Simulation summary

DFT (PBEsol) predicts that PtCo3SnS2 (space group R-3m) has a largest spin moment on one atom of 0.781 μB.
BLYP gives monoclinic ordered Sc0.5Al0.5N (space group C2/m, No. 12) (remark: doubtful: it includes the strain energy of another functional's geometry) an energy relative to the Cm order of -18.20 meV/atom.
DFT (PBE) gives rhombohedral PbSnSSe (space group R3m, No. 160) (remark: without LO-TO splitting) a highest zone-center phonon frequency of 181 cm⁻¹.
RPBE predicts that a sheet of MoS2 (remark: without LO-TO splitting) has a highest zone-center phonon frequency of 452 cm⁻¹.
DFT (PBEsol) predicts that In3AlN4 (space group C2/m) (+2% uniaxial strain along [001], other dimensions held) has a calculated band gap of 0.50 eV.
PBE+U predicts that CdCo3Mn4O12 (space group Im-3) has a volume of 10.2 Å³ per atom.
DFT (PBEsol) gives trigonal ordered Sn1.5Si0.5C (space group P3m1, No. 156) a volume of 18.3 Å³ per atom.
In the lab, Mg0.25Zn0.75O (alloy, wurtzite, P63mc) shows a band gap of 3.8 eV (film, 300 K, optical absorption). PBE+D3(BJ) gives tetragonal ordered Mg0.25Zn0.75O (space group I-42m, No. 121) (+3% biaxial strain in the (001) plane) a calculated smallest direct gap of 1.242 eV.
DFT (PBEsol) gives rhombohedral RuCo (space group R-3m, No. 166) (+3.38% shear strain between [11-20] and [0001]) (remark: not the ground state) a calculated band gap of 0.00 eV.
As measured, SrO2 (I4/mmm) has a highest zone-centre phonon of 865 cm⁻¹ (powder, Raman). DFT (PBE) predicts that tetragonal SrO2 (space group I4/mmm, No. 139) (remark: without LO-TO splitting) has a highest zone-center phonon frequency of 891 cm⁻¹.
DFT (PBE) gives TiSiO4 (space group Cmmm) (remark: doubtful) a lowest optical phonon at the zone centre (negative if imaginary) of 25.88 cm⁻¹, a mean electronic relative permittivity of 5.748 and a long-wavelength refractive index (mean over directions) of 2.398.
LAK predicts that Ni2Pd2GeSi3 (space group Pm) has a density of states within about 0.2 eV of the Fermi level of 0.272 states/eV per atom.
DFT (PBEsol) predicts that tetragonal ordered AlP0.4As0.6 (space group I-4m2, No. 119) (-1% uniaxial strain along [100]) has a calculated smallest direct gap of 1.421 eV.
As measured, NiSe (P63/mmc) has a volume of 15.51 Å³/atom (diffraction). r2SCAN meta-GGA predicts that hexagonal NiSe has a volume of 15.2 Å³ per atom.
MACE-MPA-0 (machine-learned potential) gives Ta2WSi6 (space group C222) a shear modulus (Hill average) of 174.6 GPa and a Young's modulus (Hill average) of 432.8 GPa.
r2SCAN meta-GGA predicts that CaZn3O4 (space group Amm2) has a longest distance from O to its first shell of neighbours of 2.258 Å.